DFT results

compound & space group & case & measured & method & result \\
\hline
bcc Fe & Im-3m & at 6 GPa & Fe (bc cubic, Im-3m) at ambient pressure: density = 7.86 g/cm³ (293 K); Fe (bcc, Im-3m) at ambient pressure: a = 2.866 Å (powder XRD) & PBE & a 2.810 angstrom; density 8.362 g/cc; mean nearest-neighbour distance 2.433 angstrom; shortest bond length from Fe to its first coordination sphere 2.433 angstrom; distance from Fe to its farthest first-shell neighbor 2.433 angstrom; ΔV/V -2.720 % \\
Fe$_2$CoNi & P4/mmm & - & - & PBEsol & a 2.875 angstrom; c 5.307 angstrom; density 8.681 g/cc; mean nearest-neighbour distance 2.426 angstrom; shortest bond length from Co to its first coordination sphere 2.425 angstrom; distance from Co to its farthest first-shell neighbor 2.875 angstrom \\
Sr2MgWO6 & I4/m & at 10 GPa & Sr2MgWO6 (I4/m) at ambient pressure: a = 5.588, c = 7.945 Å (295 K, powder diffraction) & PBE & a 5.496 angstrom; c 7.902 angstrom; density 6.671 g/cc; mean nearest-neighbour distance 2.058 angstrom \\
SiO2 & P6422 & +0.75% uniaxial strain along [1-100] & unstrained SiO2 (high quartz (hexagonal), P6222): a = 5.01, c = 5.47 Å (high-temperature form); unstrained SiO2 (high quartz (hexagonal, called α in source), P6222): density = 2.533 g/cm³ (high-temperature form) & PBEsol & a 5.113 angstrom; c 5.545 angstrom; density 2.394 g/cc; mean nearest-neighbour distance 1.618 angstrom; shortest bond length from Si to its first coordination sphere 1.617 angstrom; distance from Si to its farthest first-shell neighbor 1.618 angstrom \\
LaNi2Ge2 & I4/mmm & - & a = 4.187, c = 9.918 Å (CeAl2Ga2 type) & r2SCAN & a 4.186 angstrom; c 9.874 angstrom; density 7.707 g/cc; mean nearest-neighbour distance 2.547 angstrom \\
ordered ZnS$_{0.6}$Se$_{0.4}$ & R3m & - & - & PBE & a 3.932 angstrom; c 48.28 angstrom; density 4.477 g/cc; mean nearest-neighbour distance 2.383 angstrom \\
FeSi-type ruthenium monosilicide & P2$_1$3 & - & a = 4.7 Å (cubic, T^4), density = 8.25 g/cm³ (FeSi type) & PBE & a 4.736 angstrom; density 8.076 g/cc; mean nearest-neighbour distance 2.392 angstrom \\
MgFe$_3$Ge$_2$O$_8$ & C2/m & - & - & PBE+U & a 10.56 angstrom; lattice constant b 6.123 angstrom; c 5.142 angstrom; cell angle beta (conventional cell) 90.10 degrees \\
TaNb$_2$N$_3$ & R32 & - & - & r2SCAN & a 5.107 angstrom; c 8.642 angstrom; density 10.43 g/cc; mean nearest-neighbour distance 2.225 angstrom \\
ordered NiGe$_{0.5}$Si$_{0.5}$ & Pmc2$_1$ & -3.6% uniaxial strain along [100] & - & PBEsol & a 3.297 angstrom; lattice constant b 5.701 angstrom; c 5.286 angstrom; density 7.290 g/cc; mean nearest-neighbour distance 2.292 angstrom; shortest bond length from Si to its first coordination sphere 2.268 angstrom \\
Ca$_2$Cu$_3$O$_5$ & Immm & - & - & PBE & a 3.207 angstrom; lattice constant b 3.888 angstrom; c 18.72 angstrom; density 4.992 g/cc; mean nearest-neighbour distance 2.054 angstrom \\
ordered WSe$_{1.5}$Te$_{0.5}$ & Imm2 & -3.6% biaxial strain in the (010) plane & - & PBE+D3(BJ) & a 3.213 angstrom; lattice constant b 26.73 angstrom; c 5.553 angstrom; density 10.20 g/cc; mean nearest-neighbour distance 2.549 angstrom; shortest bond length from Se to its first coordination sphere 2.516 angstrom \\